{"formula": "Fe2GaV", "sg": "Fm-3m", "case": "-1.5% biaxial strain in the (001) plane", "xc": "DFT (r2SCAN)", "remark": "doubtful: the gap is so narrow that the bands may be crossed or inverted", "theoretical VBM–CBM gap [eV]": 0.04}
{"formula": "GaAl3P2As2", "sg": "Pmm2", "case": "at 1.5 GPa", "xc": "rVV10", "theoretical VBM–CBM gap [eV]": 1.43}
{"formula": "Cd3Hg2Se5", "sg": "R3m", "case": "+0.5% biaxial strain in the (10-10) plane", "xc": "CAM-B3LYP+SOC", "theoretical VBM–CBM gap [eV]": 2.73}
{"formula": "Ti2TaMoNb2C6", "sg": "C2", "case": "-1% biaxial strain in the (001) plane", "xc": "hybrid DFT (HSE06)", "theoretical VBM–CBM gap [eV]": 0.00}
{"formula": "HfSi3C4", "sg": "P-4m2", "case": "on the lattice of TiSi3C4", "xc": "DFT (r2SCAN)", "theoretical VBM–CBM gap [eV]": 0.77}
{"formula": "Ag3SnF7", "sg": "Cm", "case": "at 4 GPa", "xc": "DD-PBE0", "theoretical VBM–CBM gap [eV]": 3.91}
{"formula": "In8SnPb", "sg": "C2/m", "case": "-0.8% biaxial strain in the (010) plane", "xc": "DFT (PBEsol)", "theoretical VBM–CBM gap [eV]": 0.00}
{"formula": "Zn4SeSPo2", "sg": "I-4", "case": "+2% uniaxial strain along [110]", "xc": "hybrid DFT (HSE06)", "theoretical VBM–CBM gap [eV]": 1.17}
{"formula": "SnGe6Si", "sg": "P3m1", "case": "at 1.5 GPa", "xc": "PBEsol+SOC", "theoretical VBM–CBM gap [eV]": 0.00}
{"formula": "ZrAuGa", "sg": "F-43m", "xc": "WC", "theoretical VBM–CBM gap [eV]": 0.58}
{"formula": "MgScAlO4", "sg": "R3m", "xc": "r2SCAN+rVV10", "theoretical VBM–CBM gap [eV]": 5.06}
{"formula": "W4TiN5", "sg": "P-6m2", "xc": "hybrid DFT (HSE06)", "theoretical VBM–CBM gap [eV]": 0.00}
{"formula": "Pb4CdSTe4", "sg": "R3m", "case": "+3.6% shear strain between [11-20] and [1-100]", "xc": "hybrid DFT (HSE06)", "remark": "doubtful: the k-points may have missed a band edge, or a crossing of bands", "theoretical VBM–CBM gap [eV]": 0.98}
{"formula": "Mo2WSe6", "sg": "Cm", "case": "at 0.5 GPa", "xc": "DFT (LDA)", "theoretical VBM–CBM gap [eV]": 0.88}
{"formula": "Sc3GaN4", "sg": "Pmmn", "xc": "hybrid DFT (HSE06)", "theoretical VBM–CBM gap [eV]": 1.47}
{"formula": "CaHfN2", "sg": "R-3m", "xc": "ωB97X", "theoretical VBM–CBM gap [eV]": 5.97}
{"formula": "CaLu2S3", "sg": "P-3m1", "xc": "HSE03", "theoretical VBM–CBM gap [eV]": 0.00}
{"formula": "Ca4PbTe5", "sg": "I4/mmm", "case": "at 0.5 GPa", "xc": "DFT (PBEsol)", "theoretical VBM–CBM gap [eV]": 1.22}
{"formula": "Ta3NbNi2", "sg": "Fmm2", "xc": "DFT (r2SCAN)", "theoretical VBM–CBM gap [eV]": 0.00}
{"formula": "Ti3Mo4", "sg": "R3m", "xc": "hybrid DFT (HSE06)", "theoretical VBM–CBM gap [eV]": 0.00}
{"formula": "La2S2Se", "sg": "Immm", "xc": "DD-r2SCANH", "theoretical VBM–CBM gap [eV]": 3.62}
{"formula": "Ag2In4Ni2BiSb3", "sg": "C2", "xc": "r2SCAN+rVV10", "theoretical VBM–CBM gap [eV]": 0.00}
{"formula": "Cu3Au-type VIr3", "case": "+3% uniaxial strain along [001]", "xc": "hybrid DFT (HSE06)", "theoretical VBM–CBM gap [eV]": 0.00}
{"formula": "Au2Ga2Se3Te", "sg": "R3m", "case": "on the lattice of Tl2Ga2Se3Te", "xc": "HISS", "theoretical VBM–CBM gap [eV]": 0.00}
{"formula": "CaAuSi", "sg": "P-6m2", "xc": "DFT (LDA)", "remark": "doubtful: it relaxed to a cell whose proportions differ from the given one's by over 8%", "theoretical VBM–CBM gap [eV]": 0.00}
{"formula": "omega-phase titanium", "case": "+0.75% uniaxial strain along [0001]", "xc": "hybrid DFT (HSE06)", "theoretical VBM–CBM gap [eV]": 0.00, "expt.": "unstrained Ti (P63/mmc): band gap = 0 eV (a metal, no gap)"}
{"formula": "CsO4Br", "sg": "I4_1/amd", "xc": "PBEsol+D3(BJ)", "theoretical VBM–CBM gap [eV]": 3.07}
{"formula": "Mg5SSe4", "sg": "R3m", "xc": "r2SCAN+D3(BJ)-ATM+SOC", "theoretical VBM–CBM gap [eV]": 3.27}
{"formula": "Sr2Ru4Ge2AsP", "sg": "Amm2", "xc": "PBEsol+DMFT", "theoretical VBM–CBM gap [eV]": 0.00}
{"formula": "Ga3AlP2As2", "sg": "R3m", "case": "+1% biaxial strain in the (11-20) plane", "xc": "hybrid DFT (HSE06)", "theoretical VBM–CBM gap [eV]": 1.88}
{"formula": "RuPd5", "sg": "P-62m", "xc": "hybrid DFT (HSE06)", "theoretical VBM–CBM gap [eV]": 0.00}
{"formula": "Al4GaN4As", "sg": "Imm2", "xc": "vdW-DF-cx", "theoretical VBM–CBM gap [eV]": 0.00}